Pb2P2O7 (lead pyrophosphate) (space group C2/m) / PBEsol / extinction coefficient at 193 nm: 0.966
RuSb (space group Pnma), +0.8% biaxial strain in the (010) plane / revTPSS / density of states within about 0.2 eV of the Fermi level: 0.914 states/eV per atom
Ru-Co-Ni compound RuCo4Ni (space group P3m1) / MACE-MPA-0 (machine-learned potential) / shear modulus (Hill average): 101.3 GPa / Young's modulus (Hill average): 261.1 GPa / elastic constant C11: 364.6 GPa / elastic constant C12: 155.3 GPa / elastic constant C13: 106.7 GPa / elastic constant C33: 380.3 GPa
TiFe6Ge6 (space group Immm), on the lattice of MnFe6Ge6 / PBEsol / density of states within about 0.4 eV of the Fermi level: 1.002 states/eV per atom / spin polarisation near the Fermi level: -38.58 % / largest spin moment on one atom: 1.378 μB [observed: unstrained TiFe6Ge6 (P6/mmm): ordered moment = 1.68 μB (for Fe, 2 K, powder neutron diffraction)]
barium strontium aluminum arsenide (Ba2SrAl2As4) (space group C2/m) / r²SCAN / theoretical smallest direct gap: 0.638 eV
Pb1 S2 Se2 Zn3 (space group Cmm2) / r²SCAN / formation energy: -0.7 eV/atom
Ag2 O4 Si1 Zn1 (space group C2/m) / PBEsol (remark: doubtful) / hole mass (harmonic mean over directions): 1.183 m_e
lead selenide (Pb2Se3) (space group C2/c) / sX-LDA / theoretical band gap: 0.6 eV
L12 HfIr3 / r²SCAN (remark: doubtful) / density: 20.47 g/cm³
ErPdSb (space group F-43m) / PBEsol / lattice constant a: 6.513 Å / density: 9.507 g/cm³ / mean distance to the nearest neighbour: 2.820 Å [observed: a = 6.472 Å (single crystal, single-crystal X-ray diffraction)]
Cl2 Mn1 O2 Sn2 (space group C2/m), ↑↑↓ / rev-vdW-DF2 / mean distance to the nearest neighbour: 2.255 Å
Ru-Pt compound Ru7Pt (space group Fmm2), uniaxial strain ε = -2% along [010] / r²SCAN / longest distance from Ru to its first shell of neighbours: 2.751 Å / mean transverse strain: 0.510 %
lithium rhodium sulfide (LiRhS2) (space group R-3m) / PBEsol / theoretical smallest direct gap: 0.967 eV
Nb-Pd compound Nb3Pd (space group Pm-3n) / TM / formation energy: -0.2 eV/atom
Cd1 La1 O1 P1 (space group R-3m) / PBEsol / lowest optical phonon at the zone centre (negative if imaginary): 67.78 cm⁻¹
B1 Ga1 N2 (space group P3m1), (0001) biaxial strain, ε = -2% / SCAN / volume: 9 Å³/atom
lithium cobalt carbide (LiCo3C) (space group Pm-3m) / PBEsol / density: 6.534 g/cm³ / mean distance to the nearest neighbour: 1.991 Å / lattice constant a: 3.678 Å / mean distance from the Co site to its 2 nearest neighbours: 1.839 Å
Ge4SSeTe2 (space group I-42m) / PBEsol (remark: doubtful) / volume: 28 Å³/atom
tetragonal yttrium niobate / LC-ωPBE / theoretical band gap: 11.1 eV [observed: YNbO4 (C2/c): optical gap = 4.1 eV (absorbance spectrum)]
As1 Bi2 K8 Rb4 Sb1 (space group Imm2) / HSE06 / theoretical band gap: 0.5 eV
stillwellite-type calcium borophosphate / HSE06+BSE / reflectance at 589 nm: 7.255 % / refractive index at 589 nm: 1.737
PdNbSe (space group P213) / AM05 / density of states within about 0.4 eV of the Fermi level: 1.019 states/eV per atom
Bi1 Cu1 Se1 Te1 (space group R-3m) / rSCAN / electron effective mass: 0.12 m_e
Nb-Ta compound Nb3Ta5 (space group P4/mmm), cell parameters taken from V3Ta5 / r2SCAN-L / density of states within about 0.2 eV of the Fermi level: 1.255 states/eV per atom